When Al5PAs2Sb2 (R3m) is calculated with r2SCAN, the volume is 24.9 Å³ per atom.
When Pb2ZrTiO6 (P4mm) is calculated with SevenNet-l3i5 (machine-learned potential), the volume is 14.4 Å³ per atom.
We ran PET-OMAD-S (machine-learned potential) on PdPtTe2 (P-3m1) (+2.4% uniaxial strain along [1-100]) and found that its volume is 21.5 Å³ per atom.
When ZrP2 (Pnma) is calculated with PBEsol, the volume is 16.3 Å³ per atom. Experimentally, it has a volume of 16.69 Å³/atom (diffraction).
We ran PBEsol on ordered Al1.5Ga0.5O3 (Cm) and found that its volume is 9.8 Å³ per atom.
We ran PBEsol on ZnMnS2 (R3m) (remark: not the ground state) and found that its volume is 20.2 Å³ per atom.
When Ir3Ge7 (Im-3m) (+0.5% uniaxial strain along [001]) is calculated with PBEsol, the volume is 16.4 Å³ per atom.
We ran PBEsol on 2H-Si0.5Ge0.5 and found that its volume is 21.4 Å³ per atom.
We ran PBE on Mn5B2P (I4/mcm) and found that its volume is 9.7 Å³ per atom.
We ran MACE-MPA-0 (machine-learned potential) on HfTaMoC3 (P-3m1) and found that its volume is 11.4 Å³ per atom.
We ran r2SCAN on lithium hexafluoroaurate (LiAuF6) (R-3) (+1.6% biaxial strain in the (0001) plane) and found that its volume is 12.4 Å³ per atom.
We ran LDA on In2PCl (P-6m2) and found that its volume is 30.6 Å³ per atom.
We ran PET-OMat-S (machine-learned potential) on TiW (Cmmm) and found that its volume is 16.2 Å³ per atom.
When cubic perovskite cesium germanium iodide is calculated with CHGNet 0.3.0 (machine-learned potential), the volume is 43.6 Å³ per atom. In experiments on CsGeI3 (R3m), the volume is 42.79 Å³/atom (293 K, diffraction).
We ran MACE-MPA-0 (machine-learned potential) on monoclinic potassium hexachlorotellurate and found that its volume is 33.0 Å³ per atom. When K2TeCl6 (Fm-3m) is measured, the volume is 28.96 Å³/atom (diffraction).
We ran PBEsol on ordered Mg0.25Zn0.75O (P3m1) (+1% biaxial strain in the (0001) plane) and found that its volume is 12.0 Å³ per atom.
We ran r2SCAN on HfSc3N4 (Pm-3m) (+3% uniaxial strain along [001]) and found that its volume is 11.6 Å³ per atom.
We ran r2SCAN+D3(BJ) on demicheleite-(Br) (bismuth sulfobromide) (+2.4% uniaxial strain along [010]) and found that its volume is 27.6 Å³ per atom. As measured, unstrained BiSBr (Pnma) has a volume of 26.00 Å³/atom (diffraction).
We ran PBEsol on HfTiSi2O8 (I-4) and found that its volume is 9.2 Å³ per atom.
We ran PBE on MgAl2 (I4/mmm) (at 4 GPa) and found that its volume is 17.3 Å³ per atom.
When NaBr2F (P4/mmm) (at 1 GPa) is calculated with LDA, the volume is 21.1 Å³ per atom.
We ran PBE on CuSiN2 (I-42d) (at 2.5 GPa) and found that its volume is 10.2 Å³ per atom.
We ran PBE on Au2In (P6_3/mmc) and found that its volume is 19.7 Å³ per atom.
When Ga2PAs (Pmn21) (+2% biaxial strain in the (001) plane) is calculated with r2SCAN, the volume is 22.2 Å³ per atom.